Q: What does r2SCANh give for lanthanum tantalum oxynitride (space group Pna2_1)?
A: The calculated least direct gap is 2.30 eV, the calculated band gap with spin-orbit coupling is 2.20 eV, the density is 9.12 g/cm³ and the energy above competing phases is 11 meV/atom.
Measurements on LaTaON2 (alloy, Imma) find a band gap of 2.0 eV (optical measurement). Measurements on LaTaON2 (monoclinic perovskite, C2/m) find a band gap of 1.95 eV (powder, UV-vis diffuse reflectance).

Q: What does r2SCAN+rVV10 give for Fe2AlSb (space group P3m1)?
A: The formation energy is 0.0 eV/atom.

Task: estimate the r²SCAN result for In2W2O5 (space group P-1).
Answer: formation energy -1.6 eV/atom

Q: What does r2SCAN+rVV10 give for Ta2SiO7 (space group Cccm)?
A: The density is 5.83 g/cm³, the energy above competing phases is 95 meV/atom and the cohesive energy is 7.16 eV/atom.

Q: What does r2SCAN+rVV10 give for NaCdOF (space group P4/mmm)?
A: The density is 5.65 g/cm³, the energy above competing phases is 32 meV/atom and the cohesive energy is 3.67 eV/atom.

Q: What does r2SCAN+U give for copper metasilicate (space group P2_1/m)?
A: The volume is 12 Å³/atom.
As measured, CuSiO3 (R-3) has a volume of 15.50 Å³/atom (diffraction).

Task: estimate the r²SCAN result for CaCoCrVSe6 (space group C2).
Answer: calculated least direct gap 0.18 eV

Q: What does r²SCAN give for Ag3B2 (space group P4/mmm)?
A: The magnetic moment is 0.0 μB/atom.

Task: estimate the r²SCAN result for Mg2Sb2O7 (space group Fd-3m).
Answer: bulk modulus 166 GPa

Task: estimate the r2SCAN+U result for Cu2V3O6 (space group P-1).
Answer: net moment per magnetic atom with spins free to turn 0.00 μB

Task: estimate the r2SCAN+U result for Li3MnAl3O7 (space group Cm).
Answer: formation energy -2.8 eV/atom

Q: What does HSE06 give for Ga4Sb2O9 (space group Pbam)?
A: The calculated least direct gap is 4.12 eV.